Crystal, Symmetry, Theory, Result, expt.
Cu3CdTi4O12, Im-3, PBE+D3, heat of formation -2.1 eV atom⁻¹, -
Mn2Al3Si3O11(OH)3, P21/m, "PET-OMat, Reuss's bound at 300 K, on a structure that the potential relaxed and DFT didn't", bulk modulus B 119 GPa, -
spinel CuRh2S4, -, RPBE, heat of formation -0.4 eV atom⁻¹, -
NaCrSi2O6, C2/c, vdW-DF2, bulk modulus B 116 GPa, "bulk modulus 127.5 GPa (single crystal, single-crystal X-ray P-V data to 9.28 GPa)"